Simulation summary

According to PBE0@PBE, the (001) surface of rock-salt AgCl (space group Fm-3m) (8.4 Å film) has an electron affinity of 3.75 eV. Experimentally, AgCl (Fm-3m) has an electron affinity of 3 eV.
According to PW91, a (100) slab of ZrPtSi<sub>2</sub> (space group Pmn2<sub>1</sub>) (4.1 Å thick film) has a density of states within about 0.2 eV of the Fermi level of 0.499 states/eV per atom.
At the r²SCAN level, a neutral missing yttrium atom (VY) in YIn<sub>2</sub>N<sub>3</sub> (space group P-3m1) (24-atom supercell) shows a net spin moment of the cell of 3 μB and a largest spin moment on one atom of 0.256 μB.
At the PBE+D4 level, a (110) slab of B3 AlSb (8.7 Å thick film) shows an electron affinity of 4.23 eV. Experiment gives it an electron affinity of 3.65 eV (single crystal, (110) face, photoelectric threshold minus gap).
At the PBEsol+D3 level, a (110) slab of B2 KI (9.2 Å thick film) shows an ionization energy of 5.01 eV. When KI (Fm-3m) is measured, the ionisation energy is 7.3 eV (photoemission threshold).
At the LDA level, a (001) slab of PtSn<sub>4</sub> (space group Ccce) (6.5 Å thick film) shows a density of states within about 0.2 eV of the Fermi level of 0.521 states/eV per atom.
At the PBEsol level, a (010) slab of NaLiTi<sub>2</sub>O<sub>4</sub> (space group C2/m) (7.3 Å thick film) shows a work function of 2.14 eV.
At the revPBE level, CoNiSi4 (space group P4/mmm) shows a density of states within about 0.2 eV of the Fermi level of 0.186 states/eV per atom.
At the PBE level, GeSi2C2Sn (space group P3m1) shows a density of states within about 0.4 eV of the Fermi level of 0.122 states/eV per atom.
At the r²SCAN level, Pb3SSe2 (space group Immm) shows a formation energy of -0.67 eV/atom.
At the PBEsol level, a (100) slab of Rb<sub>2</sub>CdCl<sub>4</sub> (space group I4/mmm) (5.2 Å thick film) shows an electron affinity of 2.83 eV.
According to PBEsol, a neutral Sn vacancy in Li2SnN2 (space group P-3m1) (45-atom cell) has a net spin moment of the cell of 3.975 μB and a largest spin moment on one atom of 0.375 μB.
At the PBEsol level, AuYSe<sub>2</sub> (space group P3m1) shows a calculated band gap of 0.00 eV.
At the vdW-DF-cx level, a (110) slab of CuAu-type NiPt (17.1 Å thick film) shows a surface energy of 2.81 J/m2.
At the PBE+D3 level, a thin film exposing the (110) face of GaAs (about 10 Å thick, with nitrogen in place of the outermost arsenic) shows a work function of 4.75 eV.
At the rev-vdW-DF2 level, As substituting for S (site 3 of 3) in TaMoS3Se (space group P3m1) (16.7% As) (remark: doubtful: the average over energy may be far from the value at the Fermi level itself, and can even change the other way) shows a density of states within about 0.4 eV of the Fermi level of 0.391 states/eV per atom.
According to PBE, Hg<sub>3</sub>Se<sub>2</sub>Te (space group Imm2) has a volume of 32.8 Å³/atom.
According to PBE, cubic Laves phase NaAu<sub>2</sub> has a lattice constant a of 7.973 Å. Measurements on it find a = 7.81 Å (Cu2Mg type (C15)).
According to PBEsol+D3(BJ), a (11-20) slab of In<sub>5</sub>PAsSb<sub>3</sub> (space group R3m) (6.7 Å thick film) has an ionization energy of 4.72 eV.
According to EAM (force field), AuAg (space group R-3m) has a volume of 16.8 Å³/atom.
At the r²SCAN level, indium at the aluminum position (InAl) (3-fold site) in Ba<sub>5</sub>Al<sub>5</sub>Pb (space group P-6m2) (1/15 substitution) shows a density of states within about 0.4 eV of the Fermi level of 0.417 states/eV per atom.
According to PBE, the (001) surface of monoclinic HfO2 (space group P21/c) (5.3 Å film) (remark: doubtful: a label or description may not fit the structure that was computed) has an electron affinity of 2.77 eV. In the lab, HfO2 (phase not stated) shows an electron affinity of 2.5 eV.
At the LDA level, the (110) surface of stishovite (SiO2) (space group P42/mnm) (11.8 Å film) shows an ionization energy of 8.28 eV. Experimentally, SiO2 (amorphous) has an ionisation energy of 9.4 eV.
At the HSE06@PBE level, a (110) film of GaN (about 8 Å thick) shows a calculated smallest direct gap of 2.645 eV.
According to PBEsol, a (001) slab of C54-TiSi<sub>2</sub> (8.5 Å thick film) has a work function of 3.78 eV. Measurements on TiSi2 (Fddd) find a work function of 3.95 eV.
According to MACE-MPA-0+D3(BJ) (machine-learned potential), AgP<sub>2</sub> (space group P2<sub>1</sub>/c) has a volume of 17.9 Å³/atom. In experiments on AgP2 (P21/c), the volume is 18.76 Å³/atom (diffraction).
According to PBE, the neutral copper interstitial (Cu<sub>i</sub>) in pyrochlore In<sub>2</sub>Ge<sub>2</sub>O<sub>7</sub> (pure-element reservoirs, 44-atom supercell) has a formation energy of 3.76 eV.
According to PBE+D3(BJ), an ultrathin sheet of 3R-MoS<sub>2</sub> (space group R3m) (layer count 5) has a cleavage energy of 0.56 J/m2.
According to EAM (force field), FeW<sub>7</sub>Ni<sub>2</sub> (space group Amm2) has an energy of mixing from Fe4Ni and W4Ni in the Fmmm structure of -37.36 meV/atom.
According to RPBE, Fe substituting for Al in PtCuAl4 (space group I422) (1 in 16) (remark: doubtful: it includes the strain energy of another functional's geometry) has a substitution energy of 0.90 eV.
At the rev-vdW-DF2 level, cadmium at the gallium position (CdGa) in Ge<sub>2</sub>SbGaTe<sub>5</sub> (space group P3m1) (1/4 substitution) shows a lattice constant a of 4.209 Å, a lattice constant c of 16.72 Å, a mean distance from the doped site to its 6 nearest neighbours of 3.004 Å and a change in volume per atom of 0.756 %.
At the vdW-DF-cx level, a (110) slab of zinc-blende BN (7.6 Å thick film) (remark: doubtful: it includes the strain energy of another functional's geometry) shows a surface energy of 3.39 J/m2.